DFT results

Q: What does B3LYP give for AuCu3-type uranium trialuminide?
A: The spin magnetic moment of U is 2.42 Bohr magnetons.

Task: estimate the AM05 result for UB2 in P6/mmm.
Answer: spin magnetic moment of U 0.00 Bohr magnetons

Task: estimate the PBE0 result for cubic urania.
Answer: spin magnetic moment of U 1.71 Bohr magnetons
When UO2 (Fm-3m) is measured, the ordered moment is 1.8 μB (for U, neutron diffraction).

Task: estimate the r2SCAN+D3 result for α-uranium disilicide.
Answer: spin magnetic moment of U 2.09 Bohr magnetons

Q: What does BEEF-vdW give for uranium diarsenide in P4/nmm, No. 129?
A: The spin magnetic moment of U is 1.90 Bohr magnetons.
As measured, it has an ordered moment of 1.6 μB (tetragonal, for U, neutron diffraction).

Task: estimate the DFT (LDA) result for NaCl-type uranium mononitride.
Answer: spin magnetic moment of U 0.82 Bohr magnetons
Experiment gives it an ordered moment of 0.75 μB (rocksalt, for U, neutron diffraction).

Q: What does revTPSS give for rocksalt uranium monoxide?
A: The spin magnetic moment of U is 1.50 Bohr magnetons.

Task: estimate the r2SCAN+D3 result for uranium tetraboride in P4/mbm, No. 127.
Answer: spin magnetic moment of U 1.79 Bohr magnetons